Crystal  Symmetry  System  Theory  Remark  Top optical phonon [cm⁻¹]  measured
AuNiPd2  P3m1  -  PET-OMat-S (machine-learned potential)  without LO-TO splitting  233  -
Cu2SrSiTe4  No. 23  -  PET-OMat-S (machine-learned potential)  without LO-TO splitting  339  -
C18H14O2S2  No. 2  at a pressure of 1 GPa  r2SCAN+D3(BJ)  without LO-TO splitting  3214  -
Nb3RuMo4  P4/mmm  -  MACE-MPA-0 (machine-learned potential)  without LO-TO splitting  247  -
BNH2  P43212  at 1 GPa  r2SCAN+D3(BJ)  without LO-TO splitting  3602  BNH2 (P43212) at ambient pressure: highest zone-centre phonon 3442 cm⁻¹ (105 K, ATR infrared spectroscopy)
ZnFe2RuC  No. 123  -  PBEsol  without LO-TO splitting  671  -
Sr3Al3Ge2TaO14  P321  -  SevenNet-0+D3(BJ) (machine-learned potential)  without LO-TO splitting  840  -
NaNCO  R3m  -1.2% biaxial strain in the (0001) plane  PBEsol  without LO-TO splitting  2275  -